Computed values

| formula | space group | case | functional | remark | top zone-centre optical mode [cm⁻¹] | measured |
|---|---|---|---|---|---|---|
| rhombohedral Ta4W | R-3m | - | PET-OMat-S (machine-learned potential) | without LO-TO splitting | 159 | - |
| monoclinic Ba2LaNbO6 | C2/m | +2% strain along [010], no Poisson relaxation | GGA-PBEsol | without LO-TO splitting | 736 | - |
| orthorhombic lead dioxide | Pnnm | - | MACE-MPA-0 (machine-learned potential) | without LO-TO splitting | 600 | PbO2 (P42/mnm): highest zone-centre phonon 653 cm⁻¹ (Raman) |
| Ta5Pt | Cmmm | - | MACE-MPA-0 (machine-learned potential) | without LO-TO splitting | 159 | - |
| aluminum arsenide | - | shear strain of +1.5% between the [001] and [110] directions | r2SCAN meta-GGA | without LO-TO splitting | 360 | unstrained AlAs (zinc blende, F-43m): highest zone-centre phonon 363 cm⁻¹ (Raman) |
| rhombohedral RuCuBi2O6 | R3 | 4 GPa | r2SCAN meta-GGA | not the ground state; doubtful; without LO-TO splitting | 604 | - |
| tetragonal LaIn2Al2 | I4/mmm | - | PET-MAD-S 1.6 (machine-learned potential) | without LO-TO splitting | 247 | - |
| Y2Ir2Ga | Immm | - | GGA-PBEsol | without LO-TO splitting | 234 | - |
| cubic HgZn3Te4 | P-43m | - | PET-OMAD-S (machine-learned potential) | without LO-TO splitting | 179 | - |
| rhombohedral CsRb2Au3Bi2 | R-3m | - | r2SCAN meta-GGA | without LO-TO splitting | 157 | - |
| CsSn4Bi3 | P4/mmm | - | GGA-PBEsol | without LO-TO splitting | 138 | - |
| monoclinic NiP2 | C2/c | +3% biaxial strain in the (010) plane, other dimensions held | GGA-PBEsol | without LO-TO splitting | 427 | - |